Crystal	Symmetry	Case	Functional	Result	observed
Ga4B3P7	R3m, no. 160	-	DFT-r2SCAN	hole mass (harmonic mean over directions) 0.256 m_e	-
CoSbS	Pca2_1, no. 29	-	MS1	volume 17 Å³/atom	CoSbS (Pmn21): volume 17.15 Å³/atom (diffraction)
CuCdAlSe3	Cm, no. 8	-	DFT-HSE06	calculated smallest direct gap 1.389 eV	-
Ca6InGaO2	Fm-3m	at 4 GPa	DFT-PBEsol	calculated band gap 0.0 eV	-
Hf2Nb2In	I4/mmm, no. 139	-	DFT-PBEsol	volume 20 Å³/atom	-
Al4AsO3	I4/mmm, no. 139	-	DFT-r2SCAN	density 3.555 g/cm³; mean distance to the nearest neighbour 2.006 Å; lattice constant a 5.088 Å; lattice constant c 8.330 Å; mean distance from the O site to its 6 nearest neighbours 2.364 Å	-
PbSi2CGe2	P3m1, no. 156	+3% (11-20) biaxial strain	DFT-r2SCAN	lowest optical phonon at the zone centre (negative if imaginary) 61.34 cm⁻¹	-
ordered Mg0.8Zn0.2O	I4/mmm, no. 139	at a pressure of 3 GPa	HSE06+BSE	binding energy of the lowest direct exciton 0.454 eV; energy of the lowest bright exciton 5.309 eV; refractive index at 589 nm with excitons 1.868	-
VTa3CN3	P3m1	-	DFT-PBEsol	volume 10 Å³/atom	-
Ca2AgIn	Fm-3m, no. 225	-	DFT-r2SCAN	volume 27 Å³/atom	-
LaYSb2B2N2	P4mm, no. 99	-	DFT-r2SCAN	density of states within about 0.2 eV of the Fermi level 0.251 states/eV per atom	-
MgCd5Se2Te4	P3m1	-	DFT-HSE06	calculated band gap 1.3 eV	-